Simulation summary

## C2HgN2Se2 (C2/m), at 2 GPa
DFT (LDA) results
hole mass (harmonic mean over directions): 0.595 m_e

## Kr (P63/mmc)
r²SCAN+D3(BJ) results
shear modulus (Hill average): 1.90 GPa
Young's modulus (Hill average): 4.75 GPa
energy relative to the fcc structure: -0.01 meV/atom
Poisson's ratio (Hill average): 0.249

## Na2ScSbS4 (P2/m)
PET-OMat-S (machine-learned potential) results
volume: 22 Å³ per atom

## U2NiHgSn2 (P-6m2)
SOGGA11 results
net moment: 0.0 μB per atom

## Sn2CoCu4Ag (Pmm2), ε_biax = -1% in the (010) plane
DFT (r2SCAN) results
density of states within about 0.2 eV of the Fermi level: 0.280 states/eV per atom
spin polarisation near the Fermi level: -10.61 %
largest spin moment on one atom: 1.779 μB
energy relative to the unstrained cell: -18.77 meV/atom
mean in-plane stress, positive in tension: -0.395 GPa

## Mg5SrP4 (P-3m1)
DFT (PBEsol) results
mean electron mass: 0.48 electron masses

## Cu2USi2 (I4/mmm)
DFT (PBEsol) results
energy of formation: -0.3 eV per atom

## NbZrSi2Sb2 (P4mm)
DFT (PBEsol) results
energy of formation: -0.6 eV per atom

## In2Ga3As4Sb (R3m)
DFT (r2SCAN) results
volume: 26 Å³ per atom

## CuCa2PbSi2O8 (P-3m1)
LDA+U results
density of states within about 0.4 eV of the Fermi level: 0.174 states/eV per atom
spin polarisation near the Fermi level: -100 %
largest spin moment on one atom: 0.688 μB

## Pt3SnS8 (C2/m), ε_biax = -2.4% in the (100) plane
r²SCAN+rVV10 results
lattice constant a: 23.26 Å
lattice constant b: 3.492 Å
lattice constant c: 6.040 Å
density: 6.726 g/cm³
mean distance to the nearest neighbour: 2.391 Å
shortest distance from Pt to its first shell of neighbours: 2.374 Å

## Fe2Lu2O3Se2 (I4/mmm)
DFT (r2SCAN) results
remark: doubtful
volume: 16 Å³ per atom

## Ca3SiO (Imma), [100] axis strained uniaxially by +2%
DFT (PBEsol) results
energy relative to the unstrained cell: 2.887 meV/atom
uniaxial stress, positive in tension: 2.364 GPa

## ScSeF (Pmmn)
r²SCAN+D3(BJ) results
energy of formation: -2.9 eV per atom

## Ni4Rh (I4/mmm), ε_biax = +1% in the (001) plane
rVV10 results
remark: doubtful: the k-mesh, or the interpolation on it, may be too coarse
magnetocrystalline anisotropy (positive for an easy axis): 0.069 meV/atom
magnetocrystalline anisotropy per volume (positive for an easy axis): 0.928 MJ/m³

## Mn2GeCl6 (C2/m)
PBEsol+SOC results
largest spin moment on one atom: 4.432 μB
largest orbital moment on one atom, in size: 0.003 μB

## Co3RuSi8 (Cmmm)
PET-OMat-S (machine-learned potential) results
energy of formation: -0.4 eV per atom

## ZrP2O6H2 (P-3m1), on the lattice of ZrP2O6F2
rev-vdW-DF2 results
shear modulus (Hill average): 18.62 GPa
Young's modulus (Hill average): 45.11 GPa
elastic constant C11: 145.5 GPa
elastic constant C12: 48.08 GPa
elastic constant C13: 5.05 GPa

## Al5Ti4Cu (P4/mmm)
DFT (LDA) results
remark: doubtful: it includes the strain energy of another functional's geometry
energy of formation: -0.4 eV per atom

## Pb3S2Se (C2/c)
revM06 results
calculated band gap: 2.1 eV

## Fe14MnSi (Cmmm), [100] axis strained uniaxially by +0.75%
PET-OMat-S (machine-learned potential) results
volume: 11 Å³ per atom

## Pd3Ni4Co (Cmmm)
DFT (LDA) results
density of states within about 0.2 eV of the Fermi level: 1.309 states/eV per atom
spin polarisation near the Fermi level: -68.20 %
largest spin moment on one atom: 1.888 μB

## SiC2N4 (Pn-3m), ε_biax = +2% in the (001) plane
hybrid DFT (HSE06) results
volume: 21 Å³ per atom

## MnCs2F6 (P-3m1), ε_biax = -2% in the (0001) plane
hybrid DFT (HSE06) results
largest spin moment on one atom: 2.881 μB

## InRh6Ir (P4/mmm)
r²SCAN+SOC results
density of states within about 0.2 eV of the Fermi level: 0.866 states/eV per atom

## Ni3Pt (I4/mmm), ferromagnetically ordered
DFT (LDA) results
calculated band gap: 0.0 eV

## P4SO6 (P21/c), at 1 GPa
DFT (LDA) results
hole mass (harmonic mean over directions): 0.861 m_e

## ordered Sn0.5Ge0.5Bi2Se4, nanosheet, in-plane strain: +1%, biaxial
DFT (LDA) results
remark: doubtful
work function: 5.8 eV

## ordered CdSe0.2Te0.8 (I-4m2)
DFT (r2SCAN) results
calculated band gap: 1.0 eV
experiment: CdSe0.2Te0.8 (alloy, F-43m): band gap = 1.43 eV (photoluminescence)

## SnCd3S2Se2 (Pmm2)
MACE-MPA-0 (machine-learned potential) results
remark: without LO-TO splitting
top optical phonon: 194 cm⁻¹

## NaCl-type SrS
DFT (r2SCAN) results
hole mass (harmonic mean over directions): 0.559 m_e

## MnAgCuAl (F-43m)
hybrid DFT (HSE06) results
remark: doubtful: it includes the strain energy of another functional's geometry
energy of formation: -0.1 eV per atom